Compound  Symmetry  System  experiment  Theory  Remark  Result
MgO6Ti2Zn  R3, #146  +0.5% (0001) biaxial strain  -  DFT-PBE  -  computed band gap 3.23 eV
CuInNi2  F-43m, #216  -  -  DFT-PBEsol  -  computed band gap 0.00 eV
O8Ru3W  R-3, #148  +2.4% (0001) biaxial strain  -  LDA (VWN)  -  near-Fermi-level density of states (DOS, window half-width ≈ 0.4 eV) 0.656 states/eV per atom
cubic LaCoO3  Pm-3m  at 7.5 GPa  -  DFT-PBEsol  doubtful  maximum spin magnetic moment on a single atom 1.322 μ_B
HfO8Si3  P3, #143  under 1.5 GPa pressure  -  WC  -  electron effective mass m* 0.73 m_e
Au4GeIn  P-6m2, #187  keeping the Cu4InGe lattice  -  DFT-PBE  -  near-Fermi-level density of states (DOS, window half-width ≈ 0.2 eV) 0.361 states/eV per atom
KScTi2O6  Amm2  -  -  DFT-r2SCAN  doubtful  electron effective mass m* 2.08 m_e
Hg2AsCl  R3m  -  -  r2SCAN+D3(BJ)  -  near-Fermi-level density of states (DOS, window half-width ≈ 0.2 eV) 0.151 states/eV per atom
Ge3Si11  Imm2  +1.5% uniaxial strain along [100]  -  GFN1-xTB (tight binding)  -  computed band gap 0.32 eV
CHfSiSn  P3m1, #156  -  -  DFT-PBEsol  -  atomic volume 17.7 Å³ per atom
GeHfSe8SiZr  I-4, #82  -  -  MACE-MPA-0 (machine-learned potential)  -  elastic stiffness coefficient c44 10.66 GPa; Poisson's ratio (Voigt–Reuss–Hill average) 0.380; longitudinal sound velocity v_l (polycrystalline) 3.701 km/s; transverse elastic wave velocity in the polycrystal 1.627 km/s; Θ_D (elastic) 192.3 K
iridium  Fd-3m, #227  -  -  DFT-PBE  -  near-Fermi-level density of states (DOS, window half-width ≈ 0.2 eV) 1.783 states/eV per atom
Au5Ag6Sn3  P3m1  -  -  SevenNet-0 (machine-learned potential)  -  atomic volume 20.0 Å³ per atom
Cd2ZnSe3  Imm2  -  -  SevenNet-0+D3(BJ) (machine-learned potential)  -  atomic volume 26.6 Å³ per atom
pyrite-type ruthenium disulfide  Pa-3, #205  under 6 GPa pressure  -  DFT-r2SCAN  without LO-TO splitting  highest phonon wavenumber at q = 0 (without LO–TO splitting) 450 cm^-1
Ba2O6TiZr  Pmm2, #25  -  -  DFT-PBE  doubtful  harmonic average of the effective mass of holes over crystal directions 1.223 m_e
Cr3STi3  Cm, #8  biaxially strained by +2.4% in the (010) plane, cell otherwise fixed  -  DFT (LDA)  -  near-Fermi-level density of states (DOS, window half-width ≈ 0.2 eV) 0.787 states/eV per atom; elastic strain energy 17.80 meV/atom; mean in-plane stress (negative in compression) 8.694 GPa
Ga2In2Se3Te  -  two-dimensional crystal, +1.5% in-plane biaxial strain  -  WC  doubtful  IP 5.30 eV
Br2HfN2Zr  -  two-dimensional crystal, uniaxially strained in-plane by +6%, normal to a shortest lattice vector, remaining dimensions unchanged  -  DFT-PBEsol  -  harmonic average of the effective mass of holes over crystal directions 1.395 m_e; elastic strain energy 30.88 meV/atom; σ_2D (uniaxial, tensile positive) 8.384 N/m
CNTi2  P4/mmm, #123  -  -  DFT-r2SCAN  -  formation energy -1.54 eV atom⁻¹
AlAs2CaCu  Pmmm, #47  -  -  PBE+D4  -  near-Fermi-level density of states (DOS, window half-width ≈ 0.2 eV) 0.356 states/eV per atom
wurtzite AlN  P63mc  at 3 GPa  -  DFT-PBEsol  -  electron effective mass m* 0.30 m_e
SeTeW  -  two-dimensional crystal, uniaxial ε = +6% along the shortest lattice translation  -  DFT-r2SCAN  -  workfunction 5.01 eV
AlGa2GdO6  R3, #146  uniaxially strained by -1.5% along [0001]  -  DFT-PBEsol  -  maximum spin magnetic moment on a single atom 6.780 μ_B; elastic strain energy 1.778 meV/atom; σ (uniaxial, tension positive) -3.354 GPa
AsCdClPb  P3m1, #156  under 4.5 GPa pressure  -  vdW-DF-cx  -  atomic volume 23.9 Å³ per atom
lithium zinc thiophosphate  I-4, #82  under 2 GPa pressure  -  DFT-PBE  -  softest optical mode frequency at q = 0 (negative if unstable) 83.39 cm^-1; ε_∞ (isotropic average) 4.995; long-wavelength refractive index n_∞ averaged over polarisation directions 2.235; birefringence (n_e − n_o) 0.018
niobium  Im-3m, #229  -  volume 18.07 Å³/atom (diffraction)  revPBE  -  atomic volume 18.5 Å³ per atom
In8Te3Se2S3  P4mm  -  -  DFT (LDA)  -  computed band gap 0.00 eV
RuRhAl2  P4/mmm  -  -  DFT-PBEsol  without LO-TO splitting  highest phonon wavenumber at q = 0 (without LO–TO splitting) 386 cm^-1
nickel phosphorus trisulfide  C2/m, #12  -  band gap 1.6 eV (monoclinic, approximate)  DFT-HSE06  -  computed band gap 2.62 eV
Fe2O8Pd3Pt  P-1, #2  -  -  PBE+U  -  lattice constant a 5.533 Å; unit-cell edge length b 6.002 Å; c lattice constant 6.088 Å
N2NbSY  P-6m2, #187  uniaxially strained by +0.5% along [0001]  -  MACE-MPA-0 (machine-learned potential)  without LO-TO splitting  highest phonon wavenumber at q = 0 (without LO–TO splitting) 680 cm^-1